{"compound": "Au3 Cs1 Se2", "space_group": "P-3m1, No. 164", "expt.": "a = 6.281 Å (single crystal, single-crystal diffraction)", "method": "PBEsol", "lattice constant a [angstrom]": 6.154, "lattice constant c [angstrom]": 5.415, "ρ_calc [g cm⁻³]": 8.245, "⟨d_NN⟩ [angstrom]": 2.655, "shortest center-to-vertex distance in the Au coordination polyhedron [angstrom]": 2.446, "distance from gold to the furthest atom in its first coordination sphere [angstrom]": 2.446}
{"compound": "ordered Hf0.75Zr0.25S0.75Se1.25", "space_group": "P3m1, No. 156", "system": "+2.4% (0001) biaxial strain", "method": "PBE+D3(BJ)", "electron band mass [mₑ]": 0.54}